First-principles data

Pb3STe5Zn3 (P3m1)
functional: DFT (r2SCAN)
average volume per atom: 34.9 Å3/atom

N2NbSi (I41/amd)
functional: PET-OMAD-S (machine-learned potential)
average volume per atom: 9.5 Å3/atom

B4GaTa (Pmmm)
functional: DFT (PBE)
average volume per atom: 9.3 Å3/atom

CdBe4S5 (R3m)
functional: PET-MAD-S 1.6 (machine-learned potential)
average volume per atom: 16.3 Å3/atom

Cl2ILi (R-3m), at 4.5 GPa
functional: PBE+D4
average volume per atom: 24.6 Å3/atom

MnFe3 (Pm-3m)
functional: PET-OMat-S (machine-learned potential)
average volume per atom: 11.1 Å3/atom

wurtzite zinc telluride (P63mc), initial structure: wurtzite
functional: AM05
average volume per atom: 28.1 Å3/atom
measured: volume 27.59 Å³/atom (diffraction)

Li2FeO3 (C2/m), -1% biaxial strain in the (001) plane
functional: PET-OMat-S (machine-learned potential)
average volume per atom: 8.8 Å3/atom

Se2Te2Ti5 (C2/m), (100) plane strained biaxially by -2.4%
functional: DFT (PBEsol)
average volume per atom: 18.4 Å3/atom

HfNF (F-43m), -2.4% uniaxial strain along [111]
functional: DFT (PBEsol)
average volume per atom: 11.2 Å3/atom

L12 ScIr3 (Pm-3m)
functional: DFT (r2SCAN)
average volume per atom: 15.1 Å3/atom

AlB2N3 (Cm), (001) plane strained biaxially by -1.2%
functional: rev-vdW-DF2
average volume per atom: 8.9 Å3/atom

B3 beryllium sulphide
functional: DFT (PBE)
average volume per atom: 14.5 Å3/atom

AsCuNa (P63/mmc)
functional: DFT (LDA)
average volume per atom: 19.1 Å3/atom

NiCuAl2 (P4/mmm), +4.5% biaxial strain in the (001) plane
functional: PET-OMAD-S (machine-learned potential)
average volume per atom: 12.7 Å3/atom

GeSSeSn (R3m)
functional: MACE-MPA-0 (machine-learned potential)
average volume per atom: 24.6 Å3/atom